C28H12F4N4O2S2 (P-1): calculated and measured properties

### Volume
| source | value | notes |
|---|---|---|
| expt. | 11.58 Å³/atom | 298 K, diffraction |
| r²SCAN+D3(BJ) | 10.95 Å³/atom | calculated |
| r²SCAN+rVV10 | 10.78 Å³/atom | calculated |
| PET-MAD-S 1.6+D3(BJ) (machine-learned potential) | 11.29 Å³/atom | calculated |
| HSE06+D3 | 11.37 Å³/atom | calculated |
| r²SCAN+D3(BJ)-ATM | 11.07 Å³/atom | calculated |
| rVV10 | 10.93 Å³/atom | calculated |
| r²SCAN+D4 | 11.03 Å³/atom | calculated |